First-principles data

[SevenNet-l3i5 (machine-learned potential)] FeIrCdPb (No. 99): B0 = 127 GPa
[PBEsol] Au (Fm-3m): B0 = 176 GPa; vs experiment: bulk modulus = 173 GPa
[MACE-MPA-0 (machine-learned potential)] Cs2Se3 (Cmc21) (remark: doubtful: it relaxed to a cell whose proportions differ from the given one's by over 8%): B0 = 11 GPa
[SevenNet-l3i5 (machine-learned potential)] KSnF3 (No. 221): B0 = 42 GPa
[SevenNet-0+D3(BJ) (machine-learned potential)] ScInO3 (C2/m): B0 = 137 GPa
[PET-OMat-S (machine-learned potential)] ordered Hf0.2Zr0.8N (No. 166): B0 = 239 GPa
[LDA] Heusler LiIrGa2: B0 = 150 GPa
[PBEsol] t-Te (remark: doubtful): B0 = 39 GPa; vs experiment: bulk modulus = 23.3 GPa (298 K)
[MACE-MPA-0 (machine-learned potential)] Y2Pt2AsSb (R3m): B0 = 105 GPa
[LDA] BaCa2Sb2 (No. 164), in the BaCa2Bi2 lattice: B0 = 29 GPa
[PET-MAD-S 1.6 (machine-learned potential)] Ga3AlP2N2 (No. 156): B0 = 115 GPa
[MACE-MPA-0 (machine-learned potential)] BAlP2 (P-4m2): B0 = 80 GPa
[PBEsol] Mg4TiSnO8 (No. 10): B0 = 146 GPa
[PBEsol] HgCd2Te3 (No. 156): B0 = 40 GPa
[MACE-MPA-0 (machine-learned potential)] ScFe5 (No. 191): B0 = 124 GPa
[PET-OMat-S (machine-learned potential)] Ti2WAl9 (No. 123): B0 = 108 GPa
[LDA] CuPt-ordered Ga0.5Al0.5As (No. 160): B0 = 74 GPa
[SevenNet-l3i5 (machine-learned potential)] Hf2Nb2TiC5 (No. 160): B0 = 259 GPa
[MEAM (force field)] LiMg2 (No. 187): B0 = 25 GPa
[SevenNet-l3i5 (machine-learned potential)] NbTiC (P3m1): B0 = 131 GPa
[SevenNet-0+D3(BJ) (machine-learned potential)] CaSrZr2O6 (No. 65): B0 = 152 GPa
[MACE-MPA-0 (machine-learned potential)] CoIn2Ni (No. 123): B0 = 122 GPa
[PBEsol] Mg5ZnSe6 (No. 123): B0 = 67 GPa
[PBEsol] Ag3Hg (No. 221), in the Ti3Hg lattice: B0 = 137 GPa
[PBEsol] AlGa2N3 (No. 44), under an applied pressure of 8 GPa: B0 = 226 GPa
[PET-MAD-S 1.6 (machine-learned potential)] CaTiO3 (No. 221), in the SrTiO3 lattice: B0 = 156 GPa; vs experiment: CaTiO3 (GdFeO3-type perovskite, Pnma): bulk modulus = 171 GPa (isothermal, from high-pressure compression)
[PET-OMAD-S (machine-learned potential)] WSe3 (No. 191): B0 = 63 GPa
[PET-OMat-S (machine-learned potential)] Ga2Al2N3Sb (No. 156): B0 = 98 GPa
[PBE] B2 YZn (Pm-3m): B0 = 60 GPa; vs experiment: bulk modulus = 64.2 GPa (single crystal, from single-crystal elastic constants)
[MACE-MPA-0 (machine-learned potential)] Ti3Mo3Co7 (No. 160): B0 = 195 GPa
[LDA] cubic BaZrO3, starting from the Amm2 structure: B0 = 175 GPa
[LDA] BaCaHf2O6 (No. 123): B0 = 187 GPa